formula  symmetry  system  functional  result  measured
Al3As2Sb  P3m1  -  PBEsol  cell length a 4.131 Å; unit-cell edge length c 10.14 Å; density 3.908 g/cm³; mean nearest-neighbour distance 2.493 Å; shortest center-to-vertex distance in the As coordination polyhedron 2.461 Å; longest As–neighbour distance in the first coordination sphere 2.505 Å  -
WS2 (tungsten sulfide)  P6_3/mmc  +1.2% equibiaxial strain in (0001)  PBE+D3(BJ)  cell length a 3.191 Å; unit-cell edge length c 12.08 Å; density 7.733 g/cm³; mean nearest-neighbour distance 2.415 Å; shortest center-to-vertex distance in the S coordination polyhedron 2.415 Å; longest S–neighbour distance in the first coordination sphere 2.415 Å  unstrained WS2 (2H, P63/mmc): a = 3.154 Å; unstrained WS2 (tungstenite, P63/mmc): density 7.732 g/cm³ (calculated from X-ray cell)
4H-SnS2  -  -  PBE+D3(BJ)  cell length a 3.668 Å; unit-cell edge length c 11.66 Å; density 4.470 g/cm³; mean nearest-neighbour distance 2.583 Å; minimum Sn–neighbor distance d_min 2.582 Å  a = 3.647, c = 11.811 Å (4-layer polytype); SnS2 (α): density 4.5 g/cm³
cubic CsPbF3  Pm-3m  -0.5% uniaxial strain along [111]  LDA  cell length a 4.716 Å; density 6.286 g/cm³; mean nearest-neighbour distance 2.552 Å; shortest center-to-vertex distance in the F coordination polyhedron 2.358 Å; longest F–neighbour distance in the first coordination sphere 2.358 Å; mean lateral strain ε_lat 0.207 %  unstrained CsPbF3 (Pm-3m): a = 4.775 Å (diffraction), density 6 g/cm³